DFT results

Task: estimate the DFT (PBE) result for rhombohedral Zr3NbC4 (R-3m, rhombohedral).
Answer: a-axis length 3.286 Å, lattice parameter c 32.24 Å, volumetric mass density 6.849 g/cm^3, mean nearest-neighbour distance 2.312 Å, distance from carbon to the closest atom in its first coordination shell 2.275 Å and distance from carbon to the furthest atom in its first coordination sphere 2.353 Å

Task: estimate the DFT (PBEsol) result for trigonal MnFe2Ni9 (P-3m1, trigonal) ((0001) biaxial strain, ε = +0.75%).
Answer: a-axis length 4.979 Å, lattice parameter c 6.032 Å, volumetric mass density 8.911 g/cm^3, mean nearest-neighbour distance 2.462 Å, distance from iron to the closest atom in its first coordination shell 2.463 Å and distance from iron to the furthest atom in its first coordination sphere 2.490 Å

Task: estimate the DFT (PBE) result for tetragonal ordered CdS0.5Te0.5 (P-4m2, tetragonal).
Answer: a-axis length 4.446 Å, lattice parameter c 6.253 Å, volumetric mass density 5.167 g/cm^3, mean nearest-neighbour distance 2.670 Å, distance from sulfur to the closest atom in its first coordination shell 2.618 Å and distance from sulfur to the furthest atom in its first coordination sphere 2.618 Å

Task: estimate the PBE+U result for hexagonal Eu2RhSi3 (P6/mmm, hexagonal).
Answer: a-axis length 8.277 Å and lattice parameter c 4.459 Å

Task: estimate the PBE+U result for monoclinic Cs2Co3TiF12 (C2/m, monoclinic).
Answer: a-axis length 12.81 Å, lattice parameter b 7.383 Å, lattice parameter c 7.676 Å and cell angle beta (conventional cell) 123.8 deg

Q: What does DFT (PBE) give for tetragonal La2ZnTi3O10 (I-4m2, tetragonal) ((110) biaxial strain, ε = -0.8%)?
A: The a-axis length is 3.837 Å, the lattice parameter c is 27.18 Å, the volumetric mass density is 5.367 g/cm^3, the mean nearest-neighbour distance is 1.985 Å, the distance from oxygen to the closest atom in its first coordination shell is 1.798 Å and the distance from oxygen to the furthest atom in its first coordination sphere is 1.975 Å.

Q: What does PBE+D3(BJ) give for hexagonal indium(II) telluride (P63/mmc, hexagonal) ((0001) biaxial strain, ε = -1.2%)?
A: The a-axis length is 4.258 Å, the lattice parameter c is 17.67 Å, the volumetric mass density is 5.804 g/cm^3, the mean nearest-neighbour distance is 2.815 Å, the distance from indium to the closest atom in its first coordination shell is 2.782 Å and the distance from indium to the furthest atom in its first coordination sphere is 2.847 Å.
In experiments on unstrained InTe (I4/mcm), the density is 6.29 g/cm³ (298 K).

Task: estimate the DFT (PBE) result for tetragonal ordered Hf0.75Ti0.25N (I4/mmm, tetragonal) ((001) biaxial strain, ε = +2.4%).
Answer: a-axis length 4.590 Å, lattice parameter c 8.866 Å, volumetric mass density 11.37 g/cm^3, mean nearest-neighbour distance 2.215 Å, distance from nitrogen to the closest atom in its first coordination shell 2.210 Å and distance from nitrogen to the furthest atom in its first coordination sphere 2.295 Å

Task: estimate the PBE+D3(BJ) result for Al2SeS (P-6m2) (at 4 GPa).
Answer: a-axis length 3.562 Å, lattice parameter c 15.18 Å, volumetric mass density 3.285 g/cm^3, mean nearest-neighbour distance 2.350 Å, distance from aluminum to the closest atom in its first coordination shell 2.304 Å and distance from aluminum to the furthest atom in its first coordination sphere 2.532 Å

Task: estimate the DFT (PBEsol) result for baddeleyite (zirconium oxide) ((010) biaxial strain, ε = -1.6%).
Answer: a-axis length 5.046 Å, lattice parameter b 5.275 Å, lattice parameter c 5.211 Å, volumetric mass density 5.985 g/cm^3, mean nearest-neighbour distance 2.072 Å and distance from zirconium to the closest atom in its first coordination shell 2.041 Å
Experiment gives ZrO2 (P21/c) a = 5.147, b = 5.205, c = 5.319 Å (powder XRD, on the paper's own axes). Experiment gives unstrained ZrO2 (monoclinic, P21/c) a density of 5.65 g/cm³.

Q: What does DFT (PBEsol) give for GaAl3As4 (Amm2) (-3% uniaxial strain along [100])?
A: The a-axis length is 3.893 Å, the lattice parameter b is 8.029 Å, the lattice parameter c is 11.49 Å, the volumetric mass density is 4.165 g/cm^3, the mean nearest-neighbour distance is 2.434 Å and the distance from gallium to the closest atom in its first coordination shell is 2.435 Å.

Task: estimate the DFT (PBEsol) result for tetragonal AgBiO2 (P4mm, tetragonal) (under 1.5 GPa).
Answer: a-axis length 4.033 Å, lattice parameter c 3.577 Å, volumetric mass density 9.959 g/cm^3 and mean nearest-neighbour distance 2.272 Å

Task: estimate the DFT (PBEsol) result for hexagonal Ti3Co3Ge2Si (P-6, hexagonal).
Answer: a-axis length 6.034 Å, lattice parameter c 3.724 Å, volumetric mass density 6.982 g/cm^3, mean nearest-neighbour distance 2.397 Å, distance from silicon to the closest atom in its first coordination shell 2.290 Å and distance from silicon to the furthest atom in its first coordination sphere 2.558 Å

Q: What does rev-vdW-DF2 give for Si3C2Ge (P3m1) (at 6 GPa)?
A: The a-axis length is 2.991 Å, the lattice parameter c is 20.19 Å, the volumetric mass density is 3.840 g/cm^3, the mean nearest-neighbour distance is 1.958 Å, the distance from carbon to the closest atom in its first coordination shell is 1.839 Å and the distance from carbon to the furthest atom in its first coordination sphere is 1.902 Å.

Task: estimate the r²SCAN+D3(BJ) result for rhombohedral yttrium monochloride (R-3m, rhombohedral).
Answer: a-axis length 3.734 Å, lattice parameter c 27.79 Å, volumetric mass density 3.692 g/cm^3 and mean nearest-neighbour distance 2.761 Å

Q: What does DFT (PBE) give for orthorhombic SmV2Ga2Al8 (Cmcm, orthorhombic)?
A: The a-axis length is 9.083 Å, the lattice parameter b is 10.60 Å and the lattice parameter c is 9.341 Å.